compound & space group & system & theory & remark & result & observed \\
\hline
rhombohedral divanadium trioxide & - & +2.4% [0001] uniaxial strain & rVV10 & - & magnetic moment 0.49 μB per atom & - \\
Pt₅Ru & Cmmm & - & SOGGA11 & - & density of states within about 0.2 eV of the Fermi level 1.538 states/eV per atom & - \\
HfIn₂MgO₆ & R3 & - & LDA & - & mean electronic relative permittivity 4.399; long-wavelength refractive index (mean over directions) 2.097; birefringence (extraordinary less ordinary index) -0.064 & - \\
Cu₂YSi₂ & I4/mmm & - & PET-OMAD-S (machine-learned potential) & - & elastic constant C44 80.69 GPa; Poisson's ratio (Hill average) 0.246; longitudinal speed of sound in a polycrystal 5.960 km/s; transverse speed of sound in a polycrystal 3.457 km/s; elastic Debye temperature 460.5 K & - \\
MgNi2Ga & P4/mmm & - & SOGGA & - & elastic Debye temperature 381.9 K & - \\
CsYSe2 & R-3m & - & PET-OMAD-S (machine-learned potential) & - & lowest optical phonon at the zone centre (negative if imaginary) 62.51 cm⁻¹; mean lattice thermal conductivity at 300 K 2.574 W/(m K); lattice thermal conductivity across the c axis at 300 K 2.872 W/(m K); lattice thermal conductivity along the c axis at 300 K 1.977 W/(m K); mean lattice thermal conductivity at 300 K with a single isotope of each element 2.587 W/(m K) & - \\
Ga₃Ir₃TiHf₂Mg₃ & Imm2 & +1.2% (001) biaxial strain & r2SCAN & - & energy relative to the unstrained cell 1.602 meV/atom; mean in-plane stress, positive in tension 1.377 GPa & - \\
strontium monotelluride & P6₃/mmc & [112̄0] axis strained by +2.4%, remaining dimensions unchanged & rMGGAC & - & calculated smallest direct gap 2.922 eV & unstrained SrTe (Fm-3m): smallest direct gap = 3.6 eV (optical spectroscopy) \\
Ge2SiN4 & Fd-3m & +3% biaxial strain in the (111) plane & PBEsol & - & calculated smallest direct gap 1.201 eV & - \\
SnCa₂GeS₄ & P2/m & - & MS1 & - & calculated smallest direct gap 1.505 eV & - \\
CrLa₂CaO₆ & R3̄ & - & r2SCAN & doubtful: the run may have ended in a false, metastable or unconverged electronic or spin state & density of states within about 0.2 eV of the Fermi level 0.525 states/eV per atom; spin polarisation near the Fermi level 100 % & - \\
ordered Rb₂S₀.₅Se₀.₅ & P4/mmm & +0.5% (001) biaxial strain & PBEsol & without LO-TO splitting & highest zone-center phonon 155 cm⁻¹ & - \\
Sb₂AlP₂As & P3̄m1 & - & PBEsol & - & bulk modulus 87 GPa & - \\
ScCsS₂ & P6₃/mmc & under an applied pressure of 1.5 GPa & PET-MAD-S 1.6 (machine-learned potential) & - & volume 25.2 Å³ per atom & - \\
α-divanadium pentoxide & Pmmn & +1% (001) biaxial strain & r2SCAN & - & lattice constant a 3.576 Å; lattice constant b 11.63 Å; density 3.392 g/cm³; mean distance to the nearest neighbour 1.692 Å; longest distance from O to its first shell of neighbours 2.036 Å; strain normal to the (001) plane -2.131 % & V2O5 (Pmmn): a = 3.562 Å (12 K, X-ray powder diffraction, on the paper's own axes); unstrained V2O5 (rhombic, Pmmn): density = 3.357 g/cm³ (291 K) \\
TiAs₂S₆ & R3 & +1.5% (0001) biaxial strain & LDA & - & calculated band gap 1.28 eV & - \\